According to HSE06, BaCuSn in P4/nmm (with the lattice vectors of CaCuSn) (remark: doubtful) has a density of electronic states g(E) within roughly 0.2 eV on either side of the Fermi level of 0.481 states/eV per atom.
At the PBEsol level, Sc2CuAg in P4/mmm shows a volume of 18 A^3/atom.
According to GFN1-xTB (tight binding), Pb4CdSe5 in I4/m has a volume of 26 A^3/atom.
At the PBEsol level, CuCdGaTe3 in Cm shows an average of the 4 shortest interatomic distances from the Cu site of 2.546 Å.
According to r²SCAN, TeSe3O12 in P2 has a total (electronic + ionic) dielectric constant of 13.
At the OFR2 level, CaAuLi in Cm (remark: doubtful: the cell isn't fully relaxed) shows a volume of 21 A^3/atom.
At the HSE06 level, Mg3GaN3 in P4/mmm shows a computed bandgap energy of 0.0 eV.
At the HSE06 level, monoclinic nickel tungsten oxide (-2% isotropic strain within the (001) plane) (remark: not the ground state; without LO-TO splitting) shows a maximum zone-center phonon frequency (no LO-TO splitting) of 933 cm^-1. In the lab, unstrained NiWO4 (P2/c) shows a highest zone-centre phonon of 887 cm⁻¹ (powder, Raman scattering).
According to PET-OMat-S+D3(BJ) (machine-learned potential), CrAs2 in P-6m2 has a lowest zone-centre optic mode frequency (negative when imaginary) of 167.4 cm^-1.
According to HSE06, La4Ag3Zn in P4/mmm (at 8 GPa) (remark: without LO-TO splitting) has a maximum zone-center phonon frequency (no LO-TO splitting) of 147 cm^-1.
According to r²SCAN, MgCdZn2TeSe3 in Cm has a hole effective mass m_h* harmonically averaged over directions of 0.338 m₀, an ω_max(Γ) of the simulation cell of 294.6 cm^-1 and an enthalpy of mixing ΔH_mix from the I-42m end members MgCdZn2Te4 and MgCdZn2Se4 of 11.74 meV per atom.
According to r2SCAN+D3(BJ), CaAgTeCl in R-3m has a formation energy of -1.5 eV per atom.
At the LAK level, Pt2CuAl in Pmmm shows a volume of 14 A^3/atom.
At the r2SCAN+SOC level, Fe2Pd3Zn in P4/mmm shows a net magnetic moment μ of 1.2 μB per atom.
According to PBEsol, CuScSn in P63mc (on the lattice of CuTiSn) has a density of electronic states g(E) within roughly 0.2 eV on either side of the Fermi level of 0.616 states/eV per atom.
At the MACE-MPA-0 (machine-learned potential) level, Sr2HgO3 in R-3m (remark: without LO-TO splitting) shows a maximum zone-center phonon frequency (no LO-TO splitting) of 671 cm^-1.
At the WC level, CsInSe2 in I-4m2 shows a volume of 32 A^3/atom.
According to HSE06, zinc-blende calcium monotelluride (at 1.5 GPa) has a computed minimum direct energy gap of 3.907 eV.
At the r2SCAN+D3(BJ) level, V2Te in P4/nmm shows a volume of 18 A^3/atom.
At the PET-OMat-S (machine-learned potential) level, NiAs-type baria in P63/mmc (uniaxial strain ε = -2.4% along [1-100]) shows a strain energy E_s of 2.637 meV per atom and a uniaxial stress σ (positive in tension) of -1.621 GPa.
At the r²SCAN level, Hf2PdAg in Fm-3m shows a lowest zone-centre optic mode frequency (negative when imaginary) of 56.24 cm^-1.
According to HSE06, LaPdGaSi in R3m has a density of electronic states g(E) within roughly 0.2 eV on either side of the Fermi level of 0.345 states/eV per atom and an average Fermi velocity of 6.785 10⁵ m/s.
According to PBEsol, ZrNi4Au in F-43m has a computed bandgap energy of 0.0 eV.
According to r²SCAN, Pt3In in P63/mmc has a volume of 16 A^3/atom. Experiment gives Pt3In (Pm-3m) a volume of 15.86 Å³/atom (diffraction).
According to AM05, HgPbCl6 in R-3 (remark: doubtful: it includes the strain energy of another functional's geometry) has a formation energy of -0.5 eV per atom.
At the HSE06 level, AuIn2 in Fm-3m shows a computed bandgap energy of 0.0 eV. In experiments on it, the band gap is 0 eV (a metal, no gap).
At the optB88-vdW level, CdHg2S2Se in Cmc21 (remark: doubtful: it includes the strain energy of another functional's geometry) shows a formation energy of -0.3 eV per atom.
According to r²SCAN, NbPt3 in Pm-3m (with the lattice vectors of NbRh3) (remark: without LO-TO splitting) has a maximum zone-center phonon frequency (no LO-TO splitting) of 214 cm^-1.
According to RPA@r2SCAN, orthorhombic silicon(IV) sulfide has a formation energy of -0.9 eV per atom. In experiments on it, the formation enthalpy is -250.6 kJ/mol, or -0.8658 eV/atom (298 K).
According to LDA, TaVMoCu in F-43m has a net magnetic moment μ of 0.0 μB per atom.
At the r²SCAN level, Al6PAs2Sb3 in P3m1 (+0.75% biaxial strain in the (0001) plane) (remark: without LO-TO splitting) shows a maximum zone-center phonon frequency (no LO-TO splitting) of 424 cm^-1.
According to r²SCAN, MgSn2P2 in Cmc21 has a S-wave velocity of the polycrystalline material of 2.166 km/s and a Debye temperature from elastic constants of 243.9 K.